[vdW-DF-cx] trigonal ordered CaAuP₀.₅Sb₀.₅ (P3m1, #156), P = 3 GPa: DOS within ~0.2 eV of E_F = 0.125 states/eV per atom
[r²SCAN+D3(BJ)-ATM] monoclinic Rh2 Ta1 (P2₁/m, #11): DOS within ~0.4 eV of E_F = 0.618 states/eV per atom
[r2SCAN meta-GGA] monoclinic Br1 Cl1 Fr1 (C2/m, #12): static dielectric constant ε_0 = 8.8
[r2SCAN meta-GGA] monoclinic Ca1 Ga2 S2 Te2 (C2, #5): crystallographic density D_x = 4.063 g/cm³, mean distance to the closest neighbouring atom = 2.445 Å, unit-cell parameter a = 9.112 Å, unit-cell edge length b = 9.773 Å, c = 6.112 Å, lattice angle β of the conventional cell = 131.5 deg
[DFT (PBEsol)] orthorhombic Co1 Ru1 Y2 Zn1 (Imm2, #44): lowest optical phonon frequency at Γ (imaginary shown as negative) = 113.8 cm-1
[r²SCAN+rVV10] BaSnBiTaO6 (Cm): formation energy = -2.37 eV per atom
[DFT-LDA] monoclinic As3 Bi1 S6 (P2₁/m, #11) (remark: doubtful: it includes the strain energy of another functional's geometry): formation energy = -0.26 eV per atom
[B1WC] monoclinic Bi2 F8 Mg1 (C2/m, #12): theoretical smallest valence-to-conduction band gap at the same k-point = 6.506 eV
[r2SCAN meta-GGA] B4 MgSe, (101̄0) biaxial strain, ε_∥ = +2.4%, ε_⊥ = 0: mean distance to the closest neighbouring atom = 2.603 Å, smallest first-neighbour distance of selenium = 2.603 Å, longest Se–X distance (X = first-shell neighbor) = 2.623 Å
[vdW-DF-cx] tetragonal Al2 La1 Mg6 (P4/mmm, #123): cell volume per atom = 23.5 A^3/atom
[DFT-LDA] cubic Mn1 Rh1 Sn1 Ti1 (F4̄3m, #216): lowest optical phonon frequency at Γ (imaginary shown as negative) = 214.6 cm-1
[SevenNet-0+D3(BJ) (machine-learned potential)] cubic Ca1 F6 Mg1 Rb2 (Fm3̄m, #225), P = 1.5 GPa: cell volume per atom = 15.3 A^3/atom
[MS-PBEl] orthorhombic Ni1 Si2 Ti1 (Pmn2₁, #31) (remark: doubtful: it includes the strain energy of another functional's geometry): formation energy = -0.50 eV per atom
[HSE06 hybrid DFT] Hf2WNi (P4/mmm): incompressibility = 162 GPa
[vdW-DF] Ba2SrWO6 (C2/m): cell volume per atom = 16.7 A^3/atom
[DFT (PBEsol)] LiBiCl6 (P312): elastic tensor component C33 = 33.43 GPa, elastic tensor component C44 = 4.72 GPa, ν_VRH = 0.307, polycrystalline longitudinal sound velocity = 2.661 km/s, transverse elastic wave velocity in the polycrystal = 1.404 km/s, elastic Debye temperature θ_D = 161.1 K
[r²SCAN+D3(BJ)] CdBeSSe (P3m1): harmonic average of the effective mass of holes over crystal directions = 0.543 m0
[HISS] Ta5V (Cmmm), +2.25% biaxial strain in the (010) plane, other dimensions held: theoretical band-gap energy = 0.00 eV
[DFT (PBEsol)] cubic O1 Ti1 Y3 (Pm3̄m, #221): cell volume per atom = 21.0 A^3/atom
[r2SCAN meta-GGA] rhombohedral ordered InAsS₀.₅Te₂.₅ (R3m, #160) (remark: doubtful: the gap is so narrow that the bands may be inverted): harmonic average of the effective mass of holes over crystal directions = 0.624 m0
[MACE-MPA-0+D3(BJ) (machine-learned potential)] SnO2 (Pnma): cell volume per atom = 13.2 A^3/atom; vs measured: SnO2 (P42/mnm): volume 11.91 Å³/atom (diffraction)
[r2SCAN meta-GGA] wurtzite-stannite MgCu₂SiSe₄: lowest optical phonon frequency at Γ (imaginary shown as negative) = 45.27 cm-1, relative permittivity ε_r (electronic contribution, averaged over directions) = 7.040, isotropically averaged refractive index n(λ → ∞) = 2.653
[DFT (PBEsol)] orthorhombic Cu3 S2 Te2 V1 (Cmm2, #35) (remark: without LO-TO splitting): highest Γ-point phonon frequency = 429 cm-1
[vdW-DF2] SrMgOTe (P63mc): m_e* = 0.26 m0